Computed values

Compound, Symmetry, Case, Method, Remark, Highest zone-center phonon [cm-1], measured
2H-SiGe, -, +2.4% biaxial strain in the (0001) plane, GFN1-xTB (tight binding), without LO-TO splitting, 318, "Si0.5Ge0.5 (diamond-type random alloy, Fd-3m): highest zone-centre phonon 490 cm⁻¹ (film, 300 K, Raman scattering)"
In3PAs2, P63mc, -, GFN1-xTB (tight binding), without LO-TO splitting, 340, -